According to MACE-MPA-0+D3(BJ) (machine-learned potential), ScSb3STe5 [R3m] has a modulus of rigidity (Hill average) of 19.73 GPa, a Hill Young's modulus EH of 50.06 GPa, a C11 of 66.43 GPa, a C12 of 18.70 GPa, a C13 of 24.80 GPa and a C33 of 54.91 GPa. According to MACE-MPA-0 (machine-learned potential), Cd4ZnO5 [I4/m] has a modulus of rigidity (Hill average) of 46.50 GPa, a Hill Young's modulus EH of 124.6 GPa, a C11 of 188.8 GPa, a C12 of 101.1 GPa, a C13 of 99.00 GPa and a C33 of 187.0 GPa. At the PET-OMAD-S (machine-learned potential) level, GaAl2AsSb2 [P3m1] shows a modulus of rigidity (Hill average) of 29.36 GPa, a Hill Young's modulus EH of 74.56 GPa, a C11 of 98.57 GPa, a C12 of 34.62 GPa, a C13 of 27.58 GPa and a C33 of 109.0 GPa. At the PET-OMAD-S (machine-learned potential) level, monoclinic Ti5Pt3Si8 [Pm, #6] shows a modulus of rigidity (Hill average) of 46.32 GPa, a Hill Young's modulus EH of 125.3 GPa, a Hill-averaged Poisson ratio of 0.353, a longitudinal sound velocity vl (polycrystalline) of 5.183 km/s, a polycrystalline transverse sound velocity of 2.471 km/s and a Debye temperature ΘD from the average sound velocity of 340.4 K. When GaN (P63mc) is measured, the Young's modulus is 320 GPa, the Poisson's ratio is 0.18 (single crystal, 298 K), the longitudinal speed of sound is 7.799 km/s (single crystal, average of measured single-crystal elastic constants) and the transverse speed of sound is 4.44 km/s (from the single-crystal elastic constants). When GaN (wurtzite, P63mc) is measured, the shear modulus is 121 GPa (single crystal, indentation). At the GFN1-xTB (tight binding) level, hexagonal GaN (gallium(III) nitride) [P63/mmc, #194] shows a modulus of rigidity (Hill average) of 37.45 GPa, a Hill Young's modulus EH of 98.64 GPa, an energy difference ΔE with respect to the wurtzite phase of 201.6 meV atom⁻¹, a Hill-averaged Poisson ratio of 0.317, a longitudinal sound velocity vl (polycrystalline) of 5.068 km/s and a polycrystalline transverse sound velocity of 2.624 km/s. According to PET-OMAD-S (machine-learned potential), orthorhombic LuPdGa2 [Cmmm, #65] (remark: doubtful: it relaxed to a cell whose proportions differ from the given one's by over 8%) has a modulus of rigidity (Hill average) of 32.59 GPa and a Hill Young's modulus EH of 87.66 GPa. At the r²SCAN level, orthorhombic ordered Cd0.5Zn0.5As2 [F222, #22] shows a modulus of rigidity (Hill average) of 26.81 GPa, a Hill Young's modulus EH of 68.04 GPa, a Hill-averaged Poisson ratio of 0.269, a longitudinal sound velocity vl (polycrystalline) of 3.872 km/s and a polycrystalline transverse sound velocity of 2.178 km/s. According to PET-OMat-S (machine-learned potential), orthorhombic CrMoRu6 [Pmm2, #25] has a modulus of rigidity (Hill average) of 137.6 GPa, a Hill Young's modulus EH of 353.5 GPa, a Hill-averaged Poisson ratio of 0.284, a longitudinal sound velocity vl (polycrystalline) of 6.338 km/s, a polycrystalline transverse sound velocity of 3.480 km/s and a Debye temperature ΘD from the average sound velocity of 481.8 K.